Simulation summary

According to PET-OMat-S (machine-learned potential), CeZrNi4 [F-43m] has a cell volume per atom of 14.8 A^3/atom. At the SevenNet-0 (machine-learned potential) level, HfWO5 [Pm] ((100)-plane biaxial strain: -0.75%) shows a cell volume per atom of 14.1 A^3/atom. According to WC, FeNiB [Ima2] has a net magnetic moment μ of 0.68 μ_B/atom. According to DFT-PBEsol, α-MoB2 (strained +0.75% in shear between [0001] and [11-20]) (remark: doubtful: differences from other cells or methods may come from unequal k-meshes, smearings or other settings) has a lowest zone-center optical phonon frequency (negative if imaginary) of 295.1 cm⁻¹. At the DFT-PBE level, MnP-type NiSi ((100)-plane biaxial strain: -0.5%) shows a unit-cell edge length a of 5.211 Å, a lattice parameter b of 3.334 Å, a lattice parameter c of 5.595 Å, a density ρ of 5.931 g/cm^3, a mean nearest-neighbour (NN) spacing of 2.286 Å and a shortest Ni–neighbor distance in the first coordination shell of 2.286 Å. When NiSi (Pnma) is measured, a = 5.175, b = 3.332, c = 5.609 Å (diffraction, on the paper's own axes). When unstrained NiSi (Pnma) is measured, the density is 5.92 g/cm³. According to PW91, Gd2AuBi4 [P-4m2] has an electronic density of states near the Fermi level (within about 0.2 eV) of 0.479 states/eV per atom, a spin polarization near the Fermi level of -8.97 % and a maximum local spin moment of 7.122 Bohr magnetons. At the DFT-PBEsol level, RuRhAl2 [Fm-3m] shows a cell volume per atom of 13.1 A^3/atom. At the DFT-r2SCAN level, NbWTi2O8 [Immm] ([100] axis strained uniaxially by +3%) shows a unit-cell edge length a of 6.014 Å, a lattice parameter b of 6.576 Å, a lattice parameter c of 6.742 Å, a density ρ of 6.233 g/cm^3, a mean nearest-neighbour (NN) spacing of 1.983 Å and a shortest Ti–neighbor distance in the first coordination shell of 1.980 Å. According to DFT-PBE, PtCdC2 [P4/nmm] (pressurized to 5 GPa) has a ΔV/V0 of -4.062 %. According to DFT-PBE, ordered Sc0.5In0.5N [P-3m1] ([0001] axis strained uniaxially by +1.2%) has a unit-cell edge length a of 3.261 Å, a lattice parameter c of 16.12 Å, a density ρ of 6.302 g/cm^3, a mean nearest-neighbour (NN) spacing of 2.303 Å, a shortest N–neighbor distance in the first coordination shell of 2.265 Å and a distance from N to its farthest first-shell neighbor of 2.347 Å. According to DFT-PBE, Hf9Re4Fe [P63/mmc] has a cell volume per atom of 19.2 A^3/atom. At the PBE+D3(BJ) level, 1T-PtSe2 ((0001)-plane biaxial strain: +2.4%) shows a unit-cell edge length a of 3.862 Å, a lattice parameter c of 4.658 Å, a density ρ of 9.742 g/cm^3, a mean nearest-neighbour (NN) spacing of 2.548 Å, a shortest Pt–neighbor distance in the first coordination shell of 2.548 Å and a distance from Pt to its farthest first-shell neighbor of 2.548 Å. When unstrained PtSe2 (1T, P-3m1) is measured, a = 3.728, c = 5.081 Å. When unstrained PtSe2 (P-3m1) is measured, the density is 9.53 g/cm³.